{"formula": "TiRhCoZn", "sg": "No. 216", "xc": "DFT-HSE06", "theoretical band gap [eV]": 0.0}
{"formula": "Pt₂CuAl₄", "sg": "No. 166", "xc": "vdW-DF", "DOS within ~0.2 eV of EF [states/eV per atom]": 0.307}
{"formula": "Y₂FeO₄", "sg": "No. 139", "xc": "DFT-PBEsol", "volume per atom [A^3/atom]": 12}
{"formula": "carbon dioxide (CO₂)", "sg": "No. 205", "xc": "rev-vdW-DF2", "VRH Poisson's ratio": 0.294, "expt.": "Poisson's ratio 0.26 (80 K)"}
{"formula": "Na₂CuAsO₄", "sg": "No. 1", "xc": "B1WC", "theoretical minimum direct energy gap [eV]": 2.123}
{"formula": "Bi₂GaS₄I", "sg": "No. 12", "xc": "DFT-PBEsol", "theoretical band gap [eV]": 1.3}
{"formula": "KBaHgSb", "sg": "No. 129", "xc": "N12-SX", "threshold energy for strong absorption (10 per micrometer) [eV]": 1.526, "optical reflectivity at a wavelength of 589 nm [%]": 43.76, "n(589 nm)": 3.837, "n(193 nm)": 1.336, "extinction coefficient at 193 nm": 1.795}
{"formula": "hexagonal cadmium(II) sulfide", "xc": "sX-LDA", "theoretical band gap [eV]": 1.8, "expt.": "band gap 2.42 eV"}
{"formula": "MgGa₂Se₃Te", "sg": "No. 1", "case": "P1 atomic arrangement with 42% mixed pairs", "xc": "PET-OMat-S (machine-learned potential)", "bulk modulus B [GPa]": 30}
{"formula": "Rh2Au", "sg": "P-3m1", "xc": "r2SCAN-L", "DOS within ~0.2 eV of EF [states/eV per atom]": 1.425, "average Fermi velocity [10⁵ m/s]": 3.330}
{"formula": "CuNCO", "sg": "No. 11", "case": "+1.5% (001) biaxial strain, out-of-plane dimension fixed", "xc": "HSE06+D3", "mean nearest-neighbour distance [Å]": 1.357, "shortest center-to-vertex distance in the O coordination polyhedron [Å]": 1.178, "longest O bond length in the first coordination shell [Å]": 1.178}
{"formula": "WMn₂B₄", "sg": "No. 71", "case": "under biaxial strain of +1.5% in the (010) plane", "xc": "MS-PBEl", "magnetic moment [μB/atom]": 0.5}
{"formula": "post-perovskite dimanganese trioxide", "sg": "No. 63", "xc": "DFT-r2SCAN", "largest single-site spin moment (m_max) [μ_B]": 4.406, "expt.": "Mn2O3 (Pbca): ordered moment 3.3 μB (for Mn, 2 K, neutron powder diffraction)"}
{"formula": "Pt5Li4", "sg": "I4/mmm", "xc": "LDA (VWN)", "theoretical band gap [eV]": 0.0}
{"formula": "CrOsCo₄Al₂", "sg": "No. 166", "xc": "DFT-HSE06", "remark": "doubtful: it includes the strain energy of another functional's geometry", "heat of formation [eV per atom]": -0.2}
{"formula": "HgSnBi₂", "sg": "No. 225", "case": "P = 4.5 GPa", "xc": "WC", "remark": "doubtful", "DOS within ~0.2 eV of EF [states/eV per atom]": 0.638, "average Fermi velocity [10⁵ m/s]": 8.481}
{"formula": "FePdSe₄", "sg": "No. 148", "xc": "PET-OMat-S (machine-learned potential)", "Hill shear modulus [GPa]": 46.35, "Young's modulus (Voigt–Reuss–Hill average) [GPa]": 119.9, "maximum zone-centre vibrational frequency of the computational cell [cm⁻¹]": 256.7, "total energy with respect to the P21/c-ordered phase [meV atom⁻¹]": 12.27, "VRH Poisson's ratio": 0.293, "speed of sound (longitudinal, polycrystalline) [km/s]": 4.676}
{"formula": "Ca₃Ga", "sg": "No. 123", "xc": "DFT-r2SCAN", "lowest zone-center optical phonon frequency (negative if imaginary) [cm⁻¹]": 84.87}
{"formula": "nickel(II) pyrovanadate (Ni₂V₂O₇)", "sg": "No. 15", "xc": "PBEsol+DMFT", "remark": "not the ground state", "largest long-lived d-shell local moment in the paramagnetic state [μ_B]": 1.838, "max. d-shell μ_inst [μ_B]": 1.889}
{"formula": "PtZn", "sg": "No. 59", "xc": "HISS", "theoretical band gap [eV]": 0.0}
{"formula": "ScZr₄TiSi₄", "sg": "No. 83", "xc": "DFT-PBEsol", "heat of formation [eV per atom]": -0.9}
{"formula": "WSn₄S₈Se₂", "sg": "No. 156", "xc": "r2SCAN+rVV10", "theoretical band gap [eV]": 0.0}
{"formula": "CBr₄N₂S₃", "sg": "No. 33", "case": "P = 3 GPa", "xc": "HSE06+D3(BJ)", "theoretical minimum direct energy gap [eV]": 2.123, "mh* (harmonic average over directions) [m₀]": 1.897}
{"formula": "rock-salt yttrium mononitride", "sg": "No. 225", "case": "under biaxial strain of +1.6% in the (110) plane", "xc": "revM06", "theoretical minimum direct energy gap [eV]": 3.247, "total energy per atom referenced to zero strain [meV atom⁻¹]": 8.740, "mean in-plane stress σ∥ (positive = tensile) [GPa]": 6.039, "expt.": "unstrained YN (Fm-3m): smallest direct gap 1.45 eV (powder, optical absorption edge)"}
{"formula": "Pb₂CdS₂Se", "sg": "No. 12", "xc": "PET-MAD-S 1.6 (machine-learned potential)", "volume per atom [A^3/atom]": 25}
{"formula": "Pd3CoPtNi5", "sg": "Pm", "xc": "DFT-r2SCAN", "DOS within ~0.2 eV of EF [states/eV per atom]": 0.925, "DOS spin polarization near EF [%]": -68.35, "largest single-site spin moment (m_max) [μ_B]": 2.028}
{"formula": "RbCuF₆", "sg": "No. 148", "case": "lattice parameters set to CsCuF₆ values", "xc": "DFT-r2SCAN", "elastic tensor component C44 [GPa]": 3.69, "VRH Poisson's ratio": 0.275, "speed of sound (longitudinal, polycrystalline) [km/s]": 2.017, "transverse sound velocity vt of the polycrystalline aggregate [km/s]": 1.123, "Debye temperature from elastic constants [K]": 146.6}
{"formula": "B₂Sb₄N₃P₃", "sg": "No. 156", "xc": "rVV10", "volume per atom [A^3/atom]": 18}
{"formula": "ScPt₃Ge", "sg": "No. 99", "xc": "DFT-PBEsol", "DOS within ~0.2 eV of EF [states/eV per atom]": 0.366, "Hill shear modulus [GPa]": 47.96, "Young's modulus (Voigt–Reuss–Hill average) [GPa]": 129.5, "elastic tensor component C11 [GPa]": 213.4, "elastic tensor component C12 [GPa]": 122.4, "elastic tensor component C13 [GPa]": 97.27}
{"formula": "Sc₆Te₂S", "sg": "No. 12", "xc": "mBEEF", "DOS within ~0.2 eV of EF [states/eV per atom]": 0.698}
{"formula": "K₆Fe₂O₅", "sg": "No. 8", "xc": "mTASK", "magnetic moment [μB/atom]": 0.0}
{"formula": "fcc argon", "case": "under biaxial strain of -0.8% in the (111) plane", "xc": "HSE06+D3", "remark": "doubtful", "mh* (harmonic average over directions) [m₀]": 3.403}